Calculated properties

Formula; Symmetry; System; Method; Remark; Result; experiment
BiFePbBaO₆; F4̄3m; -; GGA-PBEsol; -; magnetic moment per atom 0.30 Bohr magnetons per atom; -
RbNaPb2Cl6; P4/mmm; at 6 GPa; MACE-MPA-0 (machine-learned potential); -; mean atomic volume 30.1 A^3/atom; -
SnSiGe2; Pmm2; -; HSEsol; doubtful: the gap is so narrow that the bands may be crossed or inverted; calculated minimum direct energy gap 0.427 eV; -
HfSnO4; I41/amd; -; PBE0; -; calculated band gap 4.76 eV; -
Pd2Te2SeS; P3m1; -; PBE+D3(BJ); -; "density of states N(E) averaged over approximately EF ± 0.2 eV 0.422 states/eV per atom; unscreened plasma energy averaged over polarisation directions 4.999 eV; ħω_p,ab 5.240 eV; c-axis Drude plasma frequency 4.477 eV; direction-averaged resistivity scaling figure of merit (ρ0λ) 13.42 10⁻¹⁶ Ω m²; basal-plane ρλ 12.25 10⁻¹⁶ Ω m²"; -
GaZnAg₄La₂; R3̄m; -; GGA-PBE; -; density of states N(E) averaged over approximately EF ± 0.2 eV 0.549 states/eV per atom; -
aluminum arsenate; P3₂21; lattice parameters set to AlPO₄ values; PBE+D3(BJ); -; calculated minimum direct energy gap 3.942 eV; -
TiSnSr₂O₆; P4/mmm; -; rSCAN; -; calculated band gap 2.34 eV; -
CsCl-type LiAu; Pm-3m; -; GGA-PBEsol; -; density of states N(E) averaged over approximately EF ± 0.2 eV 0.241 states/eV per atom; -
tantalum carbide; P6₃mc; -; r²SCAN; -; "density 11.51 g cm⁻³; mean NN distance 2.077 Å; lattice parameter a 3.414 Å; unit-cell parameter c 22.07 Å; average of the 4 shortest interatomic distances from the Ta site 2.083 Å"; TaC (Fm-3m): density = 14.48 g/cm³ (theoretical density)
ordered Zr₀.₅Ti₀.₅SeTe; -; two-dimensional crystal; r²SCAN; doubtful; work function 5.02 eV; -
GeSi₂N₄; R3m; -; GGA-PBEsol; -; calculated band gap 2.52 eV; -
GeBiSbTe₄; I4̄m2; -; PW91; doubtful: it includes the strain energy of another functional's geometry; E_form -0.03 eV/atom; -
ordered Cd₀.₅Zn₀.₅SnO₃; R3; 23% unlike-species pairs, R3 ordering; MACE-MPA-0+D3(BJ) (machine-learned potential); -; configurational energy relative to the ordered R3 structure containing 46% unlike pairs 71.31 meV/atom; -
V₃TiO₈; C2/m; -; GGA-PBEsol; -; "shortest center-to-vertex distance in the O coordination polyhedron 1.892 Å; longest O–neighbour distance in the first coordination sphere 1.965 Å"; -
CuAgClBr; P3m1; -; GGA-PBE; doubtful: it includes the strain energy of another functional's geometry; E_form -0.47 eV/atom; -
tungsten mononitride; P6₃/mmc; -; r²SCAN; -; bulk modulus B0 387 GPa; WN (P-6m2): bulk modulus = 342 GPa (powder, hydrostatic volume compression)
Na3Li3CdBr8; C2/m; -; PW91; -; CBM effective mass 0.40 m0; -
Nb₃TiHf₂N₆; P3m1; +3% [112̄0] uniaxial strain, lateral dimensions fixed; LDA; -; calculated band gap 0.00 eV; -
B₂AlP₂As; P3m1; uniaxial [0001] strain of +1.2%; TPSS; -; mean atomic volume 15.4 A^3/atom; -
Ge4Si; C2/m; -; GGA-PBE; -; "lattice parameter a 13.37 Å; b 4.036 Å; unit-cell parameter c 9.876 Å; density 4.564 g cm⁻³; mean NN distance 2.446 Å; β angle of the conventional unit cell 119.5 deg"; -
SnSi₅C₆; P3m1; -; LAK; doubtful: it includes the strain energy of another functional's geometry; E_form 0.00 eV/atom; -
TaZrSi₂; P2₁/m; uniaxial [001] strain of -2.4%; PET-OMAD-S (machine-learned potential); -; "strain energy Es 5.145 meV/atom; axial stress under uniaxial loading (tensile positive) -3.658 GPa"; -
SnAl₂Zr; Pmm2; -; GGA-PBE; -; Debye temperature from elastic wave velocities 348.3 K; -